Computed values

PET-OMat-S (machine-learned potential) gives Cd3Se2Te (space group P3m1, No. 156) a ΔH_f of -0.56 eV per atom.

DFT (PBEsol) gives Ir4PtNi2Al (space group R-3m, No. 166) a mass density of 17.33 g/cm^3, a mean NN distance of 2.513 Å, a unit cell dimension a of 4.212 Å, a unit-cell parameter c of 20.74 Å and an average nearest-neighbor distance at the 14-coordinate Ir site of 2.758 Å.

MEAM (force field) predicts that CoCu (space group P3m1) (-1% biaxial strain in the (0001) plane) has a V/N of 11.4 A^3/atom.

PBE+D3(BJ) gives VPtS4 (space group P2/m, No. 10) a ΔH_f of -0.60 eV per atom.

DFT (PBE) predicts that Sr2HfZrO6 (space group P4/mbm) has a mass density of 6.381 g/cm^3, a mean NN distance of 2.201 Å, a unit cell dimension a of 5.799 Å and a unit-cell parameter c of 8.373 Å.

Experimentally, unstrained Zn (hcp, P63/mmc) has a highest zone-centre phonon of 4.57 THz (80 K, Γ3+ mode). DFT (PBEsol) gives hcp zinc metal (space group P6_3/mmc, No. 194) (+1% strain applied along the [0001] axis) (remark: without LO-TO splitting) a top zone-centre optical mode of 146 cm^-1.

In experiments on unstrained Lu2O3 (Ia-3), the highest zone-centre phonon is 612 cm⁻¹ (Raman). PBE+D3 predicts that A-type Lu2O3 (space group P-3m1) (-1.5% biaxial strain in the (0001) plane) (remark: without LO-TO splitting) has a top zone-centre optical mode of 547 cm^-1.

In the lab, RbBr (Fm-3m) shows a density of 3.349 g/cm³ (single crystal, 300 K). DFT (PBE) predicts that CsCl-type rubidium bromide (space group Pm-3m, No. 221) has a mass density of 3.688 g/cm^3, a mean NN distance of 3.643 Å, a unit cell dimension a of 4.207 Å and an average nearest-neighbor distance at the 8-coordinate Rb site of 3.643 Å.

In the lab, unstrained Sr2SnS4 (Ama2) shows a volume of 26.61 Å³/atom (diffraction). DFT (PBEsol) gives Sr2SnS4 (space group Ama2, No. 40) (+2% strain applied along the [100] axis) a V/N of 26.4 A^3/atom.

PET-OMAD-S (machine-learned potential) predicts that Y2NP (space group R-3m, No. 166) (uniaxially strained by +1.6% along [1-100], zero transverse strain) has an energy difference ΔE with respect to the unstrained lattice of 2.727 meV/atom and a stress along the uniaxial loading direction (positive for tension) of 3.023 GPa.

PBE+D4 gives cuprous tetrachloroaluminate (space group P2/m, No. 10) (-1.2% strain applied along the [100] axis) an energy difference ΔE with respect to the unstrained lattice of 0.179 meV/atom and a stress along the uniaxial loading direction (positive for tension) of -0.413 GPa.

HSE06 hybrid DFT gives Ga5PAs3Sb (space group Cm) a calculated energy band gap of 1.26 eV.